Computed values

Q: What does r²SCAN give for Na2SrS2 (P-3m1)?
A: The mean lattice thermal conductivity at 300 K is 3.901 W/(m K), the lattice thermal conductivity across the c axis at 300 K is 4.256 W/(m K), the lattice thermal conductivity along the c axis at 300 K is 3.190 W/(m K) and the mean lattice thermal conductivity at 300 K with a single isotope of each element is 3.912 W/(m K).

Q: What does PET-MAD-S 1.6+D3(BJ) (machine-learned potential) give for BeSe (P4/nmm)?
A: The mean lattice thermal conductivity at 300 K is 30.62 W/(m K), the lattice thermal conductivity across the c axis at 300 K is 45.20 W/(m K), the lattice thermal conductivity along the c axis at 300 K is 1.446 W/(m K) and the mean lattice thermal conductivity at 300 K with a single isotope of each element is 33.70 W/(m K).

Task: estimate the PET-OMAD-S (machine-learned potential) result for ordered Sc0.5In0.5N (R-3m) (under 5 GPa pressure).
Answer: mean lattice thermal conductivity at 300 K 14.28 W/(m K), lattice thermal conductivity across the c axis at 300 K 15.71 W/(m K), lattice thermal conductivity along the c axis at 300 K 11.41 W/(m K) and mean lattice thermal conductivity at 300 K with a single isotope of each element 14.29 W/(m K)

Task: estimate the r²SCAN result for NaBaP (P4/nmm).
Answer: mean lattice thermal conductivity at 300 K 2.152 W/(m K), lattice thermal conductivity across the c axis at 300 K 2.369 W/(m K), lattice thermal conductivity along the c axis at 300 K 1.717 W/(m K) and mean lattice thermal conductivity at 300 K with a single isotope of each element 2.157 W/(m K)

As measured, ZnTe (F-43m) has a thermal conductivity of 18 W/(m K) (300 K) and a thermal conductivity of 0.18 W/(cm K), or 18 W/(m K) (300 K, lattice part). As measured, ZnTe (cubic, F-43m) has a thermal conductivity of 0.18 W/(cm K) (300 K).
Task: estimate the PET-MAD-S 1.6+D3(BJ) (machine-learned potential) result for ZnTe (R-3m).
Answer: mean lattice thermal conductivity at 300 K 5.134 W/(m K), lattice thermal conductivity across the c axis at 300 K 7.016 W/(m K), lattice thermal conductivity along the c axis at 300 K 1.371 W/(m K) and mean lattice thermal conductivity at 300 K with a single isotope of each element 5.234 W/(m K)

Q: What does PET-OMat-S+D3(BJ) (machine-learned potential) give for MgBeSe2 (Pmc2_1)?
A: The mean lattice thermal conductivity at 300 K is 16.25 W/(m K) and the mean lattice thermal conductivity at 300 K with a single isotope of each element is 17.66 W/(m K).

Q: What does PET-MAD-S 1.6 (machine-learned potential) give for BaScCuS3 (Cmcm)?
A: The mean lattice thermal conductivity at 300 K is 3.031 W/(m K) and the mean lattice thermal conductivity at 300 K with a single isotope of each element is 3.050 W/(m K).

Q: What does PET-OMat-S (machine-learned potential) give for double perovskite Ba2MgWO6?
A: The mean lattice thermal conductivity at 300 K is 6.220 W/(m K) and the mean lattice thermal conductivity at 300 K with a single isotope of each element is 6.271 W/(m K).

Q: What does r²SCAN give for LiAlC (F-43m)?
A: The mean lattice thermal conductivity at 300 K is 42.87 W/(m K) and the mean lattice thermal conductivity at 300 K with a single isotope of each element is 43.27 W/(m K).

Task: estimate the r²SCAN result for Tl2SbBi (I-42d) (remark: doubtful; metallic, and in good metals electrons carry most of the heat; the lattice part leaves out scattering by electrons, so may be too high).
Answer: mean lattice thermal conductivity at 300 K 0.651 W/(m K), lattice thermal conductivity across the c axis at 300 K 0.685 W/(m K), lattice thermal conductivity along the c axis at 300 K 0.583 W/(m K) and mean lattice thermal conductivity at 300 K with a single isotope of each element 0.651 W/(m K)

Q: What does PET-OMat-S+D3(BJ) (machine-learned potential) give for GaAl2N3 (I-4m2) (-1% (001) biaxial strain)?
A: The mean lattice thermal conductivity at 300 K is 127.2 W/(m K), the lattice thermal conductivity across the c axis at 300 K is 149.0 W/(m K) and the mean lattice thermal conductivity at 300 K with a single isotope of each element is 134.2 W/(m K).

Task: estimate the PET-OMAD-S+D3(BJ) (machine-learned potential) result for tetragonal SiS2 (-0.8% (110) biaxial strain).
Answer: mean lattice thermal conductivity at 300 K 9.217 W/(m K), lattice thermal conductivity across the c axis at 300 K 8.070 W/(m K), lattice thermal conductivity along the c axis at 300 K 11.51 W/(m K) and mean lattice thermal conductivity at 300 K with a single isotope of each element 9.365 W/(m K)

In experiments on CdSe (P63mc), the thermal conductivity is 0.09 W/(cm K) (wurtzite, 300 K), the thermal conductivity is 6.2 W/(m K) (hexagonal, point group 6mm, single crystal, in the basal plane, 293 K) and the thermal conductivity is 6.9 W/(m K) (hexagonal, point group 6mm, single crystal, along c, 293 K).
Q: What does PET-MAD-S 1.6 (machine-learned potential) give for wurtzite CdSe (remark: doubtful)?
A: The mean lattice thermal conductivity at 300 K is 7.287 W/(m K), the lattice thermal conductivity across the c axis at 300 K is 7.113 W/(m K), the lattice thermal conductivity along the c axis at 300 K is 7.634 W/(m K) and the mean lattice thermal conductivity at 300 K with a single isotope of each element is 7.457 W/(m K).

Task: estimate the GGA-PBEsol result for Li4OI2 (I4/mmm) (remark: doubtful).
Answer: mean lattice thermal conductivity at 300 K 1.961 W/(m K), mean lattice thermal conductivity at 300 K with a single isotope of each element 1.971 W/(m K) and birefringence (extraordinary less ordinary index) -0.017

As measured, MoS2 (P63/mmc) has a thermal conductivity of 50 W/(m K) (multilayer, approximate) and a thermal conductivity of 80 W/(m K) (in the basal plane, 295 K, time-domain thermoreflectance). As measured, MoS2 (phase not stated) has a thermal conductivity of 4.75 W/(m K) (along c, 298 K, bulk, approximate value).
Task: estimate the PET-OMat-S+D3(BJ) (machine-learned potential) result for rhombohedral MoS2.
Answer: mean lattice thermal conductivity at 300 K 64.28 W/(m K), lattice thermal conductivity across the c axis at 300 K 94.98 W/(m K), lattice thermal conductivity along the c axis at 300 K 2.876 W/(m K) and mean lattice thermal conductivity at 300 K with a single isotope of each element 77.45 W/(m K)

Q: What does rev-vdW-DF2 give for SbSeBr (R3m) (remark: doubtful)?
A: The mean lattice thermal conductivity at 300 K is 2.071 W/(m K), the lattice thermal conductivity across the c axis at 300 K is 2.736 W/(m K), the lattice thermal conductivity along the c axis at 300 K is 0.741 W/(m K) and the mean lattice thermal conductivity at 300 K with a single isotope of each element is 2.081 W/(m K).

Q: What does PET-OMat-S (machine-learned potential) give for Be4Se3O (P-43m)?
A: The mean lattice thermal conductivity at 300 K is 27.85 W/(m K) and the mean lattice thermal conductivity at 300 K with a single isotope of each element is 30.85 W/(m K).

Task: estimate the PET-OMat-S+D3(BJ) (machine-learned potential) result for Ga2BiAs (P-4m2).
Answer: mean lattice thermal conductivity at 300 K 8.374 W/(m K), lattice thermal conductivity across the c axis at 300 K 8.973 W/(m K), lattice thermal conductivity along the c axis at 300 K 7.176 W/(m K) and mean lattice thermal conductivity at 300 K with a single isotope of each element 8.424 W/(m K)

Task: estimate the PET-MAD-S 1.6 (machine-learned potential) result for GeSi2 (I-4m2) (-1% biaxial strain in the (001) plane).
Answer: mean lattice thermal conductivity at 300 K 79.46 W/(m K), lattice thermal conductivity across the c axis at 300 K 87.08 W/(m K) and mean lattice thermal conductivity at 300 K with a single isotope of each element 90.39 W/(m K)

Task: estimate the PET-MAD-S 1.6 (machine-learned potential) result for K2MgZnF6 (Fm-3m).
Answer: mean lattice thermal conductivity at 300 K 4.260 W/(m K) and mean lattice thermal conductivity at 300 K with a single isotope of each element 4.280 W/(m K)

Task: estimate the r²SCAN result for CuAu-ordered In0.5Ga0.5P (P-4m2) (remark: doubtful: two programs disagree under PBEsol).
Answer: mean lattice thermal conductivity at 300 K 62.86 W/(m K) and mean lattice thermal conductivity at 300 K with a single isotope of each element 65.20 W/(m K)

Measurements on BP (F-43m) find a thermal conductivity of 490 W/(m K) (295 K, time-domain thermoreflectance).
Task: estimate the PET-OMAD-S (machine-learned potential) result for zincblende BP.
Answer: mean lattice thermal conductivity at 300 K 435.9 W/(m K) and mean lattice thermal conductivity at 300 K with a single isotope of each element 483.2 W/(m K)

Q: What does r²SCAN give for ordered Al0.5Ga0.5N (P4/nmm) ((4+4) SL)?
A: The mean lattice thermal conductivity at 300 K is 14.04 W/(m K), the lattice thermal conductivity across the c axis at 300 K is 14.63 W/(m K), the lattice thermal conductivity along the c axis at 300 K is 12.85 W/(m K) and the mean lattice thermal conductivity at 300 K with a single isotope of each element is 14.11 W/(m K).

Q: What does PET-OMAD-S (machine-learned potential) give for AgAlSe2 (P-4m2)?
A: The mean lattice thermal conductivity at 300 K is 1.784 W/(m K), the lattice thermal conductivity across the c axis at 300 K is 2.040 W/(m K), the lattice thermal conductivity along the c axis at 300 K is 1.273 W/(m K) and the mean lattice thermal conductivity at 300 K with a single isotope of each element is 1.794 W/(m K).